Computed values

Pt2NiAg2Cu7 (space group Pmmm), -3.6% biaxial strain in the (001) plane by SevenNet-0 (machine-learned potential) → mean atomic volume 13.0 A^3/atom
intermetallic Rb₂EuIn₇ (space group Cmcm, no. 63) by PBE+U → mean atomic volume 32.3 A^3/atom
intermetallic Co₂Cu (space group I4/mmm, no. 139) by PBEsol → mean atomic volume 12.8 A^3/atom
beta′-ZnAg, +1.5% uniaxial strain along [110] by MACE-MPA-0 (machine-learned potential) → mean atomic volume 16.1 A^3/atom; vs measured: unstrained ZnAg (Pm-3m): volume 15.72 Å³/atom (diffraction)
cobalt nickel silicide (Co₃NiSi₈) (space group C2/m, no. 12), -1% biaxial strain in the (001) plane by MACE-MPA-0 (machine-learned potential) → mean atomic volume 12.9 A^3/atom
ordered CdS₀.₅Se₀.₅ (space group R-3m, no. 166) by PBE → mean atomic volume 22.0 A^3/atom
ordered CuIn₀.₅Ga₀.₅Se₂ (space group I-4, no. 82), -1.5% biaxial strain in the (001) plane by CHGNet 0.3.0 (machine-learned potential) → mean atomic volume 23.8 A^3/atom
intermetallic AlCu (space group P-1, no. 2) by r²SCAN → mean atomic volume 13.7 A^3/atom; vs measured: AlCu (C2/m): volume 14.03 Å³/atom (diffraction)
W₃Se₄Te₂ (space group P3m1, no. 156) by rVV10 → mean atomic volume 23.1 A^3/atom
B4N3As (space group P-6m2) by GFN1-xTB (tight binding) (remark: doubtful: it relaxed to a cell whose proportions differ from the given one's by over 8%) → mean atomic volume 10.5 A^3/atom
ordered Ge₀.₅Si₀.₅O₂ (space group C2, no. 5) by PBEsol → mean atomic volume 15.8 A^3/atom
In3GaAs3P (space group Amm2) by MACE-MPA-0 (machine-learned potential) → mean atomic volume 27.5 A^3/atom
PbSrZr2O6 (space group R3m) by PBEsol → mean atomic volume 14.4 A^3/atom
zinc gallium sulfide (ZnGa₂S₄) (space group Ama2, no. 40) by PET-OMAD-S (machine-learned potential) → mean atomic volume 20.5 A^3/atom
CuAu-ordered GaP₀.₅As₀.₅ by PBE+rVV10L → mean atomic volume 21.9 A^3/atom
RuNiAl2 (space group P4/mmm), +1.2% uniaxial strain along [001] by PBEsol → mean atomic volume 12.6 A^3/atom